When unstrained MgO (Fm-3m) is measured, the band gap is 7.8 eV. With HSE06@PBE, we obtain for MgO [Fm-3m] (-2.4% biaxial strain in the (001) plane, other dimensions held) a calculated smallest direct gap of 6.707 eV.